Computed values

rVV10 run on hexagonal gallium mononitride finished: isotropic shear modulus = 103 GPa, isotropic Young's modulus = 256 GPa, isotropic Poisson's ratio = 0.243, elastic constant C11 = 317 GPa, elastic constant C12 = 108 GPa, elastic constant C13 = 73.5 GPa; vs observed: shear modulus 121 GPa (hexagonal, Voigt average of measured single-crystal stiffnesses), Young's modulus 323 GPa (single crystal, 298 K), Poisson's ratio 0.183 (298 K), C11 373 GPa (wurtzite, single crystal, GaN substrate), C12 141 GPa (wurtzite, 300 K), C13 106 GPa (single crystal, 300 K)
revPBE+D3 run on orthorhombic europium manganite (Pnma) finished: isotropic shear modulus = 70.6 GPa, isotropic Young's modulus = 184 GPa, isotropic Poisson's ratio = 0.306, elastic constant C11 = 228 GPa, elastic constant C12 = 106 GPa, elastic constant C13 = 108 GPa
OFR2 run on α-titanium carbosilicide finished: isotropic shear modulus = 144 GPa, isotropic Young's modulus = 345 GPa, isotropic Poisson's ratio = 0.202, elastic constant C11 = 377 GPa, elastic constant C12 = 91.6 GPa, elastic constant C13 = 108 GPa; vs observed: shear modulus 133.6 GPa (298 K, ultrasonic sound velocity), Young's modulus 325 GPa (polycrystal, fully dense, ultrasound), Poisson's ratio 0.2 (298 K)
vdW-DF2 run on szomolnokite (FeSO4·H2O) (C2/c) finished: isotropic shear modulus = 23.2 GPa, isotropic Young's modulus = 60.1 GPa, isotropic Poisson's ratio = 0.292, elastic constant C11 = 107 GPa, elastic constant C12 = 53.4 GPa, elastic constant C13 = 29.4 GPa
LAK run on Eu (Im-3m) finished: isotropic shear modulus = 10.6 GPa, isotropic Young's modulus = 26.9 GPa, isotropic Poisson's ratio = 0.262, elastic constant C11 = 24.4 GPa, elastic constant C12 = 16.0 GPa, elastic constant C13 = 16.0 GPa; vs observed: Eu (bcc, Im-3m): shear modulus 7.9 GPa (300 K), Young's modulus 18.2 GPa (298 K), Poisson's ratio 0.152
r²SCAN run on NiCr2O4 (Fd-3m) finished: isotropic shear modulus = 63.3 GPa, isotropic Young's modulus = 171 GPa, isotropic Poisson's ratio = 0.349
AM05 run on zircon-type lutetium(III) phosphate finished: isotropic shear modulus = 70.2 GPa, isotropic Young's modulus = 182 GPa, isotropic Poisson's ratio = 0.295, elastic constant C11 = 273 GPa, elastic constant C12 = 28.9 GPa, elastic constant C13 = 100 GPa; vs observed: shear modulus 73.3 GPa (Hill average of elastic constants measured by Brillouin scattering), Young's modulus 192.1 GPa (Hill average of elastic constants measured by Brillouin scattering), Poisson's ratio 0.31 (Hill average of elastic constants measured by Brillouin scattering), C11 320 GPa (Brillouin scattering), C12 36 GPa (Brillouin scattering), C13 115 GPa (Brillouin scattering)
r2SCANh run on nantokite (copper monochloride) finished: isotropic shear modulus = 9.31 GPa, isotropic Young's modulus = 26.4 GPa, isotropic Poisson's ratio = 0.419, elastic constant C11 = 61.8 GPa, elastic constant C12 = 51.0 GPa, elastic constant C13 = 51.0 GPa; vs observed: shear modulus 8.78 GPa (zincblende, Hill average from single-crystal stiffnesses, ultrasonic pulse), Young's modulus 24.8 GPa, Poisson's ratio 0.396 (zincblende, Hill average from single-crystal stiffnesses, ultrasonic pulse), C11 45.4 GPa (sphalerite), C12 36.3 GPa (cubic, single crystal, 298 K)
HSE06 run on face-centered cubic metallic silver finished: isotropic shear modulus = 26.1 GPa, isotropic Young's modulus = 71.2 GPa, isotropic Poisson's ratio = 0.363, elastic constant C11 = 105 GPa, elastic constant C12 = 77.4 GPa, elastic constant C13 = 77.4 GPa; vs observed: shear modulus 28 GPa (fcc), Young's modulus 76 GPa (fcc, annealed), Poisson's ratio 0.37 (fcc, annealed), C11 120 GPa (fcc, single crystal, 298 K), C12 90 GPa (fcc, single crystal)
GGA-PBEsol run on orthorhombic OsB2 (Pmmn) finished: isotropic shear modulus = 173 GPa, isotropic Young's modulus = 441 GPa, isotropic Poisson's ratio = 0.277, elastic constant C11 = 566 GPa, elastic constant C12 = 190 GPa, elastic constant C13 = 133 GPa; vs observed: Young's modulus 410 GPa (polycrystal, nanoindentation)
HSEsol run on dioptase (CuSiO3·H2O) finished: isotropic shear modulus = 47.0 GPa, isotropic Young's modulus = 122 GPa, isotropic Poisson's ratio = 0.302, elastic constant C11 = 168 GPa, elastic constant C12 = 76.4 GPa, elastic constant C13 = 63.2 GPa
GGA-PBE run on hexagonal zinc monosulfide finished: isotropic shear modulus = 32.7 GPa, isotropic Young's modulus = 84.8 GPa, isotropic Poisson's ratio = 0.296, elastic constant C11 = 115 GPa, elastic constant C12 = 51.2 GPa, elastic constant C13 = 38.6 GPa; vs observed: shear modulus 33.3 GPa (single crystal), Young's modulus 87.3 GPa (single crystal), Poisson's ratio 0.31 (single crystal), C11 131.2 GPa, C12 66.3 GPa, C13 45 GPa (wurtzite (2H), single crystal, 298 K)
optB86b-vdW run on rock-salt CaTe (Fm-3m) finished: isotropic shear modulus = 25.9 GPa, isotropic Young's modulus = 63.9 GPa, isotropic Poisson's ratio = 0.233, elastic constant C11 = 93.7 GPa, elastic constant C12 = 12.9 GPa, elastic constant C13 = 12.9 GPa
r²SCAN run on rock-salt SnTe (Fm-3m) finished: isotropic shear modulus = 30.4 GPa, isotropic Young's modulus = 74.0 GPa, isotropic Poisson's ratio = 0.218, elastic constant C11 = 126 GPa, elastic constant C33 = 126 GPa, elastic constant C44 = 18.2 GPa; vs observed: shear modulus 20.8 GPa (isotropic average of measured elastic constants), Young's modulus 51.2 GPa (ultrasonic pulse echo), Poisson's ratio 0.267 (isotropic average of measured elastic constants), C11 109.3 GPa (298 K), C44 11.72 GPa (298 K)
vdW-DF2 run on orthorhombic perovskite samarium scandium oxide finished: isotropic shear modulus = 79.7 GPa, isotropic Young's modulus = 204 GPa, isotropic Poisson's ratio = 0.278, elastic constant C11 = 275 GPa, elastic constant C12 = 105 GPa, elastic constant C13 = 108 GPa
LDA run on NaCl-type samarium(II) sulfide, 4f electrons in the valence finished: isotropic shear modulus = 51.2 GPa, isotropic Young's modulus = 124 GPa, isotropic Poisson's ratio = 0.216, elastic constant C11 = 201 GPa, elastic constant C12 = 8.8 GPa, elastic constant C13 = 8.8 GPa; vs observed: shear modulus 36.5 GPa (NaCl type, polycrystal), Young's modulus 83 GPa (piezoelectric ultrasonic composite oscillator), Poisson's ratio 0.208 (NaCl type, polycrystal), C11 120 GPa (cubic), C12 11 GPa (cubic)
LAK run on tetragonal lead tungsten oxide finished: isotropic shear modulus = 26.4 GPa, isotropic Young's modulus = 71.1 GPa, isotropic Poisson's ratio = 0.347, elastic constant C11 = 114 GPa, elastic constant C12 = 72.2 GPa, elastic constant C13 = 57.5 GPa
HSEsol run on cubic lutetium sesquioxide finished: isotropic shear modulus = 77.2 GPa, isotropic Young's modulus = 201 GPa, isotropic Poisson's ratio = 0.302, elastic constant C11 = 256 GPa, elastic constant C12 = 125 GPa, elastic constant C13 = 125 GPa; vs observed: shear modulus 69.31 GPa (Mn2O3 type, polycrystal, 293 K, 96% dense, resonance), Young's modulus 178 GPa (ceramic), Poisson's ratio 0.287 (Mn2O3 type, polycrystal, 293 K, 96% dense, resonance)
r2SCAN+rVV10 run on D88 pentatitanium trisilicide finished: isotropic shear modulus = 104 GPa, isotropic Young's modulus = 254 GPa, isotropic Poisson's ratio = 0.219, elastic constant C11 = 306 GPa, elastic constant C12 = 119 GPa, elastic constant C13 = 55.7 GPa; vs observed: shear modulus 96 GPa (single crystal, Hill average of elastic constants measured by resonance), Young's modulus 225 GPa (Mn5Si3 type), Poisson's ratio 0.22 (hexagonal D88 (Mn5Si3 type), single crystal, derived from measured single-crystal elastic constants), C11 285 GPa (hexagonal Ti5Si3, 298 K), C12 106 GPa (single crystal, rectangular parallelepiped resonance), C13 53 GPa
rVV10 run on chrysoberyl (beryllium aluminium oxide) finished: isotropic shear modulus = 144 GPa, isotropic Young's modulus = 353 GPa, isotropic Poisson's ratio = 0.223, elastic constant C11 = 398 GPa, elastic constant C12 = 115 GPa, elastic constant C13 = 97.6 GPa; vs observed: shear modulus 158.58 GPa (olivine, 298 K, Hill average from single-crystal constants, ultrasonic pulse), Young's modulus 470 GPa (chrysoberyl, single crystal, approximate value), Poisson's ratio 0.3
r2SCAN+D4 run on Nb4AlC3 (P63/mmc) finished: isotropic shear modulus = 156 GPa, isotropic Young's modulus = 382 GPa, isotropic Poisson's ratio = 0.223, elastic constant C11 = 448 GPa, elastic constant C12 = 131 GPa, elastic constant C13 = 137 GPa; vs observed: shear modulus 127 GPa, Young's modulus 306 GPa, Poisson's ratio 0.2 (413 MAX phase)
GGA-PBEsol run on B2 cobalt monoaluminide (Pm-3m) finished: isotropic shear modulus = 128 GPa, isotropic Young's modulus = 316 GPa, isotropic Poisson's ratio = 0.230, elastic constant C11 = 326 GPa, elastic constant C12 = 129 GPa, elastic constant C13 = 129 GPa; vs observed: Young's modulus 294 GPa (B2)
rev-vdW-DF2 run on monoclinic LiCrGe2O6 (P21/c) finished: isotropic shear modulus = 57.3 GPa, isotropic Young's modulus = 146 GPa, isotropic Poisson's ratio = 0.271, elastic constant C11 = 191 GPa, elastic constant C12 = 83.4 GPa, elastic constant C13 = 70.7 GPa
r²SCAN run on cubic yttrium dialuminide (Fd-3m) finished: isotropic shear modulus = 68.7 GPa, isotropic Young's modulus = 163 GPa, elastic constant C11 = 190 GPa, elastic constant C33 = 190 GPa, elastic constant C44 = 63.1 GPa, elastic constant C66 = 63.1 GPa; vs observed: C11 171 GPa
vdW-DF-cx run on NaCl-type yttrium monoantimonide finished: isotropic shear modulus = 38.1 GPa, isotropic Young's modulus = 95.9 GPa, isotropic Poisson's ratio = 0.258, elastic constant C11 = 166 GPa, elastic constant C12 = 15.9 GPa, elastic constant C13 = 15.9 GPa
AM05 run on chalcopyrite AgGaS2 (I-42d) finished: isotropic shear modulus = 23.2 GPa, isotropic Young's modulus = 62.5 GPa, isotropic Poisson's ratio = 0.348, elastic constant C11 = 90.7 GPa, elastic constant C12 = 60.0 GPa, elastic constant C13 = 58.3 GPa; vs observed: shear modulus 19 GPa, Young's modulus 52 GPa, Poisson's ratio 0.37, C11 87.9 GPa (tetragonal, single crystal, 298 K), C12 56 GPa (average of published measurements), C13 59.2 GPa (chalcopyrite, Brillouin scattering)
HSEsol run on cubic barium boride (Pm-3m) finished: isotropic shear modulus = 143 GPa, isotropic Young's modulus = 328 GPa, isotropic Poisson's ratio = 0.150, elastic constant C11 = 416 GPa, elastic constant C12 = 26.0 GPa, elastic constant C13 = 26.0 GPa; vs observed: Young's modulus 385.4 GPa (293 K)
PBE0 run on NaCl-type ytterbium(II) selenide finished: isotropic shear modulus = 36.6 GPa, isotropic Young's modulus = 88.2 GPa, isotropic Poisson's ratio = 0.203, elastic constant C11 = 120 GPa, elastic constant C12 = 14.5 GPa, elastic constant C13 = 14.5 GPa
LAK run on NaCaB5O6(OH)6·5H2O (P-1) finished: isotropic shear modulus = 19.1 GPa, isotropic Young's modulus = 50.1 GPa, isotropic Poisson's ratio = 0.311, elastic constant C11 = 84.7 GPa, elastic constant C12 = 23.1 GPa, elastic constant C13 = 25.0 GPa
r²SCAN run on B2 TiCo (Pm-3m) finished: isotropic shear modulus = 89.8 GPa, isotropic Young's modulus = 227 GPa, isotropic Poisson's ratio = 0.264, elastic constant C11 = 277 GPa, elastic constant C12 = 102 GPa, elastic constant C13 = 102 GPa; vs observed: shear modulus 54 GPa, Young's modulus 143 GPa, C11 203 GPa (rectangular parallelepiped resonance), C12 129 GPa (rectangular parallelepiped resonance)
AM05 run on rock-salt rubidium iodide finished: isotropic shear modulus = 4.74 GPa, isotropic Young's modulus = 12.0 GPa, isotropic Poisson's ratio = 0.272, elastic constant C11 = 20.4 GPa, elastic constant C12 = 3.0 GPa, elastic constant C13 = 3.0 GPa; vs observed: shear modulus 5 GPa, Young's modulus 13.04 GPa (NaCl structure, polycrystal, 298 K, Voigt-Reuss-Hill average of single-crystal constants, from single-crystal elastic constants), Poisson's ratio 0.309 (298.15 K), C11 25.6 GPa (single crystal, 298 K, adiabatic), C12 3.776 GPa (NaCl type, single crystal, 298 K)
HSE06 run on L12 scandium trialuminide (Pm-3m) finished: isotropic shear modulus = 77.3 GPa, isotropic Young's modulus = 181 GPa, isotropic Poisson's ratio = 0.172, elastic constant C11 = 196 GPa, elastic constant C12 = 40.0 GPa, elastic constant C13 = 40.0 GPa; vs observed: shear modulus 68 GPa, Young's modulus 166 GPa (295 K), Poisson's ratio 0.201